CaLaSi2 (Cmcm) (on the lattice of BaLaSi2) was studied in GGA-PBEsol, where its EPC constant λ equals 0.354 and its mean free path of electrons at 300 K equals 5.359 nm. tetragonal MgPtPd2 (P4/mmm) was studied in optPBE-vdW, where its heat of formation equals -0.53 eV atom⁻¹. cubic NbO (Pm-3m) (+1% strain applied along the [111] axis) was studied in GGA-PBEsol, where its phonon resistivity ρ_ph perpendicular to c at T = 300 K equals 14.93 μΩ-cm, its phonon-limited resistivity along the c axis at 300 K equals 15.09 μΩ-cm, its EPC constant λ equals 0.470 and its mean free path of electrons at 300 K equals 9.008 nm. Experiment gives unstrained NbO (Pm-3m) a resistivity of 20 μΩ cm (300 K, approximate, NbOx with x 0.98 to 1.02) and a resistivity of 21 μΩ cm (295 K). tetragonal Ti3Cu4 (I4/mmm) (-0.5% strain applied along the [001] axis) was studied in HISS, where its magnetic moment equals 0.09 Bohr magnetons per atom. cubic NaKInGaF6 (F-43m) (shear strain of +4.5% between the [001] and [110] directions) was studied in HSE, where its calculated band gap E_g equals 5.08 eV. YAgSSe (R-3m) was studied in MACE-MPA-0 (machine-learned potential), where its V/N equals 23.7 A^3/atom. rhombohedral Y2NO (R-3m) was studied in r²SCAN, where its room-temperature resistivity equals 14.7 μΩ-cm. Within HSE, WGaAl2 (I4/mmm) is found to have a heat of formation of -0.04 eV atom⁻¹.